Simulation summary

Ni$_2$CoSc$_3$ in P4/mmm by TASK -> near-Fermi-level density of states (DOS, window half-width ≈ 0.2 eV) 0.498 states/eV per atom, spin polarisation in the vicinity of the Fermi level -1.01 %, largest local spin magnetic moment μ$_{spin}$ 1.210 μ_B
GaAl$_2$PdSr$_2$ in P-6m2 by HSE06 -> near-Fermi-level density of states (DOS, window half-width ≈ 0.2 eV) 0.672 states/eV per atom
NbNi3 in Pm-3n by PBEsol -> near-Fermi-level density of states (DOS, window half-width ≈ 0.2 eV) 0.924 states/eV per atom
B19 TiAu in Pmma by optB86b-vdW -> near-Fermi-level density of states (DOS, window half-width ≈ 0.2 eV) 0.925 states/eV per atom, average Fermi velocity 2.925 10⁵ m/s, spin polarisation in the vicinity of the Fermi level 15.53 %, largest local spin magnetic moment μ$_{spin}$ 0.675 μ_B [experiment: ordered moment = 0.15 μB (for Ti, at 2 K, by neutron diffraction, on a polycrystal)]
AlNbSc$_2$C in P4/mmm by MS1 -> near-Fermi-level density of states (DOS, window half-width ≈ 0.2 eV) 0.587 states/eV per atom
InCuSn$_2$ in P4/mmm by PBEsol -> near-Fermi-level density of states (DOS, window half-width ≈ 0.2 eV) 0.446 states/eV per atom, modulus of rigidity (Hill average) 6.68 GPa, VRH Young's modulus 19.35 GPa, stiffness matrix element C11 68.00 GPa, stiffness matrix element C12 63.85 GPa, stiffness matrix element C13 58.84 GPa
Nb5Mo3 in P4/mmm by LDA -> near-Fermi-level density of states (DOS, window half-width ≈ 0.2 eV) 0.756 states/eV per atom
Ca2Ga3Zn in Cm by LDA -> near-Fermi-level density of states (DOS, window half-width ≈ 0.2 eV) 0.323 states/eV per atom
Cu$_2$PbSrO$_2$Te$_2$ in P3m1 by r2SCAN -> near-Fermi-level density of states (DOS, window half-width ≈ 0.2 eV) 0.549 states/eV per atom
HfTi2WN4 in Pmm2 by r2SCAN -> near-Fermi-level density of states (DOS, window half-width ≈ 0.2 eV) 0.405 states/eV per atom
IrRu$_3$ in Pmm2, lattice parameters set to Ru$_3$Ni values by LDA -> near-Fermi-level density of states (DOS, window half-width ≈ 0.2 eV) 0.690 states/eV per atom, average Fermi velocity 6.617 10⁵ m/s
Rh5Pb in R32 by AM05 -> near-Fermi-level density of states (DOS, window half-width ≈ 0.2 eV) 1.651 states/eV per atom
WMoTaC3 in P-6 by vdW-DF3-opt2 -> near-Fermi-level density of states (DOS, window half-width ≈ 0.2 eV) 0.395 states/eV per atom
AuMo in Pmmn by vdW-DF-cx -> near-Fermi-level density of states (DOS, window half-width ≈ 0.2 eV) 0.653 states/eV per atom, average Fermi velocity 4.305 10⁵ m/s
AlV$_2$C MAX phase, (11-20) in-plane biaxial strain of -0.5% by r2SCAN -> near-Fermi-level density of states (DOS, window half-width ≈ 0.2 eV) 0.539 states/eV per atom, E$_{strained}$ − E$_{unstrained}$ 0.755 meV per atom, average in-plane stress (σ$_{xx}$ + σ$_{yy}$)/2 (tensile > 0) -2.065 GPa
AgAuSc in I4mm by HSE12s -> near-Fermi-level density of states (DOS, window half-width ≈ 0.2 eV) 0.291 states/eV per atom, average Fermi velocity 6.644 10⁵ m/s, modulus of rigidity (Hill average) 48.71 GPa, VRH Young's modulus 126.9 GPa, stiffness matrix element C11 137.4 GPa, stiffness matrix element C12 101.1 GPa
AuCu in P-3m1, lattice parameters set to PtAu values by r2SCAN -> near-Fermi-level density of states (DOS, window half-width ≈ 0.2 eV) 0.289 states/eV per atom, average Fermi velocity 11.27 10⁵ m/s, direction-averaged Drude plasma frequency 7.854 eV, unscreened plasma energy in the basal plane 8.857 eV, ω$_p$ ∥ c 5.309 eV, direction-averaged ρλ 9.238 10⁻¹⁶ Ω m²
Ni$_2$V$_3$ in I4/mmm by PBEsol -> near-Fermi-level density of states (DOS, window half-width ≈ 0.2 eV) 0.913 states/eV per atom, stiffness matrix element C11 384.2 GPa, stiffness matrix element C12 120.6 GPa, stiffness matrix element C13 148.5 GPa, stiffness matrix element C33 388.6 GPa, stiffness matrix element C44 106.2 GPa
CuCa$_2$O$_3$ in Immm, -2% uniaxial strain parallel to [100] by r2SCAN -> near-Fermi-level density of states (DOS, window half-width ≈ 0.2 eV) 0.115 states/eV per atom, E$_{strained}$ − E$_{unstrained}$ 2.887 meV per atom, uniaxial stress σ (positive in tension) -3.800 GPa
SnCuLu in P6$_3$/mmc by HSE06 -> near-Fermi-level density of states (DOS, window half-width ≈ 0.2 eV) 0.229 states/eV per atom
PtRhCu2 in Cmmm, on the lattice of PtAgCu2 by r2SCAN -> near-Fermi-level density of states (DOS, window half-width ≈ 0.2 eV) 1.117 states/eV per atom, average Fermi velocity 3.020 10⁵ m/s, spin polarisation in the vicinity of the Fermi level -53.11 %, largest local spin magnetic moment μ$_{spin}$ 0.812 μ_B, direction-averaged Drude plasma frequency 5.894 eV, direction-averaged ρλ 7.030 10⁻¹⁶ Ω m²
ZnCu$_4$Hf in F-43m by HISS -> near-Fermi-level density of states (DOS, window half-width ≈ 0.2 eV) 0.101 states/eV per atom
La$_3$CdO in Pm-3m, +2% uniaxial strain parallel to [110] by OFR2 (remark: doubtful) -> near-Fermi-level density of states (DOS, window half-width ≈ 0.2 eV) 0.667 states/eV per atom
Pb$_3$SnC$_2$Ge$_2$ in Pmm2 by LDA -> near-Fermi-level density of states (DOS, window half-width ≈ 0.2 eV) 0.262 states/eV per atom
Al$_2$Co$_2$Ti in I4/mmm, under 2 GPa pressure by PBEsol+SOC -> near-Fermi-level density of states (DOS, window half-width ≈ 0.2 eV) 0.855 states/eV per atom, largest local spin magnetic moment μ$_{spin}$ 1.262 μ_B, maximum absolute local orbital moment 0.044 μ_B
ordered SnSe$_{1.5}$Te$_{0.5}$ in P3m1 by r2SCAN+rVV10 -> near-Fermi-level density of states (DOS, window half-width ≈ 0.2 eV) 0.164 states/eV per atom
Pt$_2$HfSi$_2$ in I4/mmm by r2SCAN+rVV10 -> near-Fermi-level density of states (DOS, window half-width ≈ 0.2 eV) 0.565 states/eV per atom
GaAlMn$_2$LaC in P4mm by LDA -> near-Fermi-level density of states (DOS, window half-width ≈ 0.2 eV) 0.557 states/eV per atom, spin polarisation in the vicinity of the Fermi level -26.79 %, largest local spin magnetic moment μ$_{spin}$ 0.715 μ_B
ZnVTi$_2$ in P4/mmm by HISS+SOC -> near-Fermi-level density of states (DOS, window half-width ≈ 0.2 eV) 0.674 states/eV per atom, average Fermi velocity 3.487 10⁵ m/s
YTiPO in P4/nmm by LDA -> near-Fermi-level density of states (DOS, window half-width ≈ 0.2 eV) 0.446 states/eV per atom
Pt$_2$W in Immm by PBEsol -> near-Fermi-level density of states (DOS, window half-width ≈ 0.2 eV) 0.555 states/eV per atom, average Fermi velocity 5.624 10⁵ m/s
CsCl-type LaIn in Pm-3m by BEEF-vdW -> near-Fermi-level density of states (DOS, window half-width ≈ 0.2 eV) 0.617 states/eV per atom, average Fermi velocity 3.502 10⁵ m/s, direction-averaged Drude plasma frequency 3.041 eV, direction-averaged ρλ 29.36 10⁻¹⁶ Ω m²